{"formula": "VTi2HfO8", "sg": "Pmmm, orthorhombic", "case": "+1.8% shear strain between [010] and [001]", "xc": "HSE06", "largest single-site spin moment (m_max) [Bohr magnetons]": 0.863}
{"formula": "BiTe (bismuth monotelluride)", "sg": "Fm-3m, cubic", "case": "+1% biaxial strain in the (110) plane", "xc": "PBE", "density of states within about 0.2 eV of the Fermi energy [states/eV per atom]": 0.838, "E(ε) − E(0) [meV/atom]": 0.532, "⟨σ∥⟩ (tension positive) [GPa]": 0.371}
{"formula": "BiCuCs2Br6", "sg": "P4/mmm, tetragonal", "xc": "PBE", "formation energy from the elements [eV/atom]": -1.2}
{"formula": "Mo (molybdenum)", "xc": "revPBE", "atomic volume [Å³ per atom]": 16, "lab value": "volume 15.58 Å³/atom (diffraction)"}
{"formula": "SnGeO3", "sg": "C2/c, monoclinic", "xc": "PBE", "formation energy from the elements [eV/atom]": -1.4}
{"formula": "Na3Bi (sodium bismuthide)", "sg": "Fm-3m, cubic", "xc": "PBE", "formation energy from the elements [eV/atom]": -0.4, "lab value": "Na3Bi (P63/mmc): formation enthalpy -190.5 kJ/mol"}
{"formula": "wurtzite zinc sulfide", "sg": "P6_3mc, hexagonal", "case": "started as wurtzite", "xc": "LAK", "remark": "doubtful: it includes the strain energy of another functional's geometry", "formation energy from the elements [eV/atom]": -1.1, "lab value": "ZnS (phase not stated): formation enthalpy -205.98 kJ/mol, or -1.0674 eV/atom (298.15 K)"}
{"formula": "V2N (divanadium nitride)", "sg": "P-3m1, trigonal", "case": "on the lattice of Ta2N", "xc": "LDA", "remark": "without LO-TO splitting", "highest phonon wavenumber at q = 0 (without LO–TO splitting) [cm^-1]": 520}
{"formula": "AlGaN2", "sg": "P3m1, trigonal", "case": "-1.5% biaxial strain in the (11-20) plane", "xc": "r2SCAN", "electron band mass [m_0]": 0.25}
{"formula": "WTiCN", "sg": "R3m, rhombohedral", "xc": "LDA", "atomic volume [Å³ per atom]": 10}
{"formula": "orthorhombic lanthanum dititanate", "sg": "Cmc2_1, orthorhombic", "xc": "PBEsol", "maximum distance from O to its first-shell neighbors [angstrom]": 1.975}
{"formula": "NiCoF4", "sg": "Cmmm, orthorhombic", "case": "+3.6% biaxial strain in the (001) plane", "xc": "mBJ", "largest single-site spin moment (m_max) [Bohr magnetons]": 2.857}
{"formula": "LiIn", "sg": "Fd-3m", "xc": "MACE-MPA-0 (machine-learned potential)", "formation energy from the elements [eV/atom]": -0.3}
{"formula": "HfTi3O8", "sg": "Cm", "case": "-2.25% biaxial strain in the (001) plane", "xc": "PBE", "maximum distance from Ti to its first-shell neighbors [angstrom]": 1.973, "ε⊥ (normal to the (001) plane) [%]": 2.969}
{"formula": "rock-salt lead telluride", "sg": "Fm-3m, cubic", "case": "+2.4% uniaxial strain along [001], other dimensions held", "xc": "PBEsol", "mean nearest-neighbor separation [angstrom]": 3.217, "minimum first-shell distance around Pb [angstrom]": 3.217, "maximum distance from Pb to its first-shell neighbors [angstrom]": 3.295}
{"formula": "ZrSnSe4", "sg": "I-4, tetragonal", "xc": "PBE", "atomic volume [Å³ per atom]": 35}
{"formula": "GaInPSb", "sg": "I-4m2, tetragonal", "xc": "PET-OMAD-S (machine-learned potential)", "ΔE vs. Pmm2 order [meV/atom]": 5.994}
{"formula": "CdLi2SiS4", "sg": "I-4, tetragonal", "case": "-2% uniaxial strain along [001]", "xc": "r2SCAN", "E(ε) − E(0) [meV/atom]": 0.713, "uniaxial tensile stress (negative in compression) [GPa]": -0.511}
{"formula": "NiFe", "sg": "P4/mmm, tetragonal", "case": "on the lattice of FePd", "xc": "SCAN", "magnetic moment per atom [μB/atom]": 1.9, "lab value": "unstrained Fe0.5Ni0.5 (alloy, Fm-3m): saturation moment per atom 1.65 μB (magnetisation)"}
{"formula": "Ag3Cu2In", "sg": "P-6m2", "xc": "PW91", "formation energy from the elements [eV/atom]": 0.2}
{"formula": "A15 GaNb3", "sg": "Pm-3n, cubic", "xc": "PBE", "unit-cell edge length a [angstrom]": 5.176, "density [g/cc]": 8.345, "mean nearest-neighbor separation [angstrom]": 2.664, "minimum first-shell distance around Ga [angstrom]": 2.893, "maximum distance from Ga to its first-shell neighbors [angstrom]": 2.893, "lab value": "a = 5.171 Å (A15)"}
{"formula": "GeBi2S2Te2", "sg": "Imm2, orthorhombic", "case": "at 6 GPa", "xc": "PBE", "maximum distance from S to its first-shell neighbors [angstrom]": 2.994, "volume strain εV [%]": -13.13}
{"formula": "SrLa2HfO6", "sg": "P21/c", "case": "+3.6% shear strain between [001] and [010]", "xc": "MACE-MPA-0 (machine-learned potential)", "E(ε) − E(0) [meV/atom]": 3.078, "shear stress [GPa]": 1.770}
{"formula": "Ni3CoSi8", "sg": "R-3m, rhombohedral", "case": "+3.38% shear strain between [1-100] and [11-20]", "xc": "PBE", "remark": "doubtful: the result may have an error that comes from the set-up or the analysis", "maximum distance from Si to its first-shell neighbors [angstrom]": 2.705}
{"formula": "CdHgSTe", "sg": "P-4m2, tetragonal", "case": "on the lattice of HgZnSTe", "xc": "revPBE", "calculated energy gap [eV]": 0.0}
{"formula": "SnMoS4", "sg": "P-6m2, hexagonal", "xc": "HSE03", "calculated Eg^dir [eV]": 1.327}
{"formula": "ZnCdMg2O4", "sg": "P4/mmm, tetragonal", "case": "-0.5% biaxial strain in the (100) plane", "xc": "PBE", "remark": "without LO-TO splitting", "highest phonon wavenumber at q = 0 (without LO–TO splitting) [cm^-1]": 556}
{"formula": "MoW3O12", "sg": "P4/mmm, tetragonal", "case": "+2.4% biaxial strain in the (110) plane", "xc": "r2SCAN", "atomic volume [Å³ per atom]": 14}
{"formula": "Heusler Ni2MnSn", "sg": "Fm-3m", "xc": "PW91", "density of states within about 0.2 eV of the Fermi energy [states/eV per atom]": 0.650, "average vF [10⁵ m/s]": 4.465, "spin polarization near EF [%]": -28.71, "largest single-site spin moment (m_max) [Bohr magnetons]": 3.490}
{"formula": "CaSrF4", "sg": "P4/nmm, tetragonal", "xc": "PBEsol", "static relative permittivity": 8}
{"formula": "AgHF2 (silver bifluoride)", "sg": "R-3m, rhombohedral", "xc": "r2SCAN", "remark": "without LO-TO splitting", "highest phonon wavenumber at q = 0 (without LO–TO splitting) [cm^-1]": 1295}
{"formula": "SnPb3Se2Te2", "sg": "C2/m", "xc": "PBEsol", "atomic volume [Å³ per atom]": 30}